DFT results

formula  symmetry  case  method  remark  semilocal electron affinity [eV]  semilocal ionisation energy [eV]  experiment
cubic perovskite SrSnO3  -  (100) surface plane  r²SCAN+rVV10  from the mean of two faces 0.7 eV apart  2.83  5.12  SrSnO3 (Pnma): ionisation energy 8.024 eV (film, 11 nm, in situ UPS)
ZnSiO3  Cmme  (100) surface plane  r2SCAN  -  2.83  6.86  -
Ba4Nb2O9  P63/m  (0001) surface plane  r2SCAN  -  -0.70  3.49  -
AuTaO3  C2/m  (110) surface plane  r²SCAN+rVV10  about 0.3 eV less on a face of like energy  4.58  6.28  -
NaScGe2O6  C2/c  (110) surface  r²SCAN+rVV10  -  3.22  7.63  -
HfBr2F2  P4/mmm  (001) surface plane  r²SCAN+rVV10  -  4.77  7.69  -
tetradymite (Bi14Te13S8)  -  (0001) surface plane  r²SCAN+rVV10  -  4.55  4.97  -
orthorhombic MgGeN2  Pna21  (010) surface  r2SCAN  -  2.59  5.93  -
ZrW2O8  P-3m1  (0001) surface  r²SCAN+rVV10  -  5.47  9.40  -
Mg2ZnS3  Cc  (010) surface  r2SCAN  -  3.10  6.66  -
Ba3Ho4O9  R32  (02-27) surface plane  r²SCAN+rVV10  4f levels left out  0.58  4.33  -
BeInAlTe4  I-4  (100) surface plane  r²SCAN+rVV10  -  4.63  5.98  -